Simulation summary

DFT (PBEsol) predicts that Zr3Mo [Immm] has a density of states N(E) averaged over approximately EF ± 0.2 eV of 1.142 states/eV per atom and an average band velocity magnitude at EF of 3.669 10⁵ m/s.
MACE-MPA-0+D3(BJ) (machine-learned potential) gives Cd3In2GaP3Se3 [Cm, No. 8] (P = 3 GPa) a lowest q = 0 optical phonon frequency ν_opt (minus sign if imaginary) of 39.00 cm^-1.
SevenNet-0 (machine-learned potential) predicts that Sc3C2 [R-3m, No. 166] (same cell size and shape as Sc3N2) has a lowest q = 0 optical phonon frequency ν_opt (minus sign if imaginary) of 138.6 cm^-1.
DFT (PBEsol) predicts that In2GaAl2N5 [R3m, No. 160] (uniaxially strained by +2% along [1-100]) has a mean atomic volume of 12.7 Å^3/atom.
rVV10 predicts that PtSnS2Se2 [Pm, No. 6] (P = 6 GPa) has a mean atomic volume of 20.4 Å^3/atom.
AM05 gives AgCuHgSnS4 [I-4, No. 82] (remark: doubtful: it includes the strain energy of another functional's geometry) a formation energy from the elements of -0.24 eV atom⁻¹.
HSE06 hybrid DFT gives K2CdCl2Br2 [I4/mmm, No. 139] a computed lowest direct bandgap of 4.226 eV, a Hill-averaged shear modulus GH of 8.19 GPa, an E_Hill of 21.55 GPa, an elastic constant C11 of 37.72 GPa, an elastic constant C12 of 9.11 GPa and an elastic constant C13 of 12.08 GPa.
PET-OMat-S (machine-learned potential) gives InSiCN [P3m1, No. 156] a formation energy from the elements of -0.06 eV atom⁻¹.
PET-MAD-S 1.6 (machine-learned potential) predicts that Ga3AlAs4 [Amm2, No. 38] has a Tr(κL)/3 at 300 K of 31.50 W/(m K) and a directionally averaged lattice thermal conductivity at 300 K without isotope scattering of 32.10 W/(m K).
r2SCAN+SOC predicts that ScZrZn4Ga2 [P-6m2, No. 187] has a mean atomic volume of 16.7 Å^3/atom.
PET-MAD-S 1.6 (machine-learned potential) predicts that BaAsF [Cmcm, No. 63] (biaxially strained by +1% in the (001) plane) has a lowest q = 0 optical phonon frequency ν_opt (minus sign if imaginary) of 66.19 cm^-1.
DD-RSH-CAM gives ZnAl2S4 (zinc aluminum sulfide) [P-42m, No. 111] a computed bandgap energy of 4.59 eV. When ZnAl2S4 (Fd-3m) is measured, the band gap is 3.5 eV (single crystal, 300 K, optical absorption edge).
DFT (PBEsol) predicts that Pb5CdS6 [P-3m1, No. 164] has a reciprocal of the direction-averaged inverse hole effective mass of 0.191 m₀, a Hill-averaged shear modulus GH of 27.55 GPa, an E_Hill of 72.22 GPa, an elastic constant C11 of 95.21 GPa and an elastic constant C12 of 46.03 GPa.
DFT (PBEsol) predicts that Eu4STe3 [C2/m, No. 12] (remark: doubtful) has a density of states N(E) averaged over approximately EF ± 0.2 eV of 1.667 states/eV per atom.
rMS-RPBEl predicts that tetragonal lead(II) titanate (sheared by +2.25% between the [001] and [100] axes) has a strain-induced change in total energy of 0.773 meV/atom and a shearing stress of 0.789 GPa.
HISS gives Y4Ru3Pd [P4/mmm] a computed bandgap energy of 0.00 eV.
MACE-MPA-0 (machine-learned potential) predicts that BaMg2Cu2 [I4/mmm, No. 139] (same cell size and shape as CaMg2Cu2) has a lowest q = 0 optical phonon frequency ν_opt (minus sign if imaginary) of 110.1 cm^-1.
WC gives BaCuSn3 [I4mm, No. 107] a density of states N(E) averaged over approximately EF ± 0.2 eV of 0.285 states/eV per atom.
DFT (PBEsol) gives CdZnSc4O8 [F-43m, No. 216] (same cell size and shape as CdZnIn4O8) a computed bandgap energy of 2.71 eV.
HSE03 predicts that Rh2Ni2Mg3In [Fmmm, No. 69] (biaxially strained by +3% in the (100) plane) has a computed bandgap energy of 0.00 eV.
PET-MAD-S 1.6 (machine-learned potential) gives ScPdZnSn [F-43m, No. 216] a Hill-averaged shear modulus GH of 21.39 GPa, an E_Hill of 59.47 GPa, an elastic constant C11 of 98.55 GPa, an elastic constant C12 of 86.37 GPa, an elastic constant C44 of 46.06 GPa and a Poisson's ratio (Voigt–Reuss–Hill average) of 0.390.
DFT (PBEsol) predicts that Y3Pt2Zn [P4/mmm, No. 123] has a bulk modulus K of 98 GPa.
r2SCAN meta-GGA predicts that In6SbPTe4 [C2/m, No. 12] has a mean atomic volume of 28.0 Å^3/atom.
SG4 gives CaF2-type nickel disilicide a mean atomic volume of 13.0 Å^3/atom. In the lab, it shows a volume of 13.17 Å³/atom (diffraction).